First-principles data

MoN2Ti (#25), (100) biaxial strain, ε = -1% / DFT-PBEsol / volume 9.5 Å³/atom
NbMo (Pm-3m) / PBE+D2 / density of states within about 0.2 eV of the Fermi level 0.586 states/eV per atom / mean Fermi velocity 8.378 10⁵ m/s / energy relative to the P2/m structure -58.99 meV/atom
ε-FeSi, uniaxial strain ε = +2.4% along [001] / DFT-PBEsol / lowest optical phonon at the zone centre (negative if imaginary) 201.7 cm⁻¹
GaN (#42), 1.5 GPa / hybrid DFT (HSE06) / theoretical band gap 1.80 eV [lab value: GaN (hexagonal, P63mc) at ambient pressure: band gap 3.44 eV (298 K)]
Ge2InSbTe5 (#160), keeping the Ge2BiSbTe5 lattice / rev-vdW-DF2 / density of states within about 0.2 eV of the Fermi level 0.263 states/eV per atom
ordered Sn0.2Ge0.8S (#8) / MACE-MPA-0 (machine-learned potential) / formation energy -0.25 eV/atom
α-Mg / DFT-PBE / elastic constant C33 66.08 GPa / elastic constant C44 18.16 GPa / Poisson's ratio (Hill average) 0.278 / longitudinal speed of sound in a polycrystal 5.934 km/s / transverse speed of sound in a polycrystal 3.291 km/s / elastic Debye temperature 384.5 K [lab value: C33 61.7 GPa (hexagonal, single crystal, 293 K, ultrasonic), C44 16.4 GPa (experimental value quoted from the AIP Handbook), Poisson's ratio 0.28 (hcp, 298 K), longitudinal speed of sound 5823 m/s (293 K), transverse speed of sound 3163 m/s (293 K), Debye temperature 400 K (hcp)]
FeNi (#221) / DFT-PBE (remark: without LO-TO splitting) / highest zone-center phonon 203 cm-1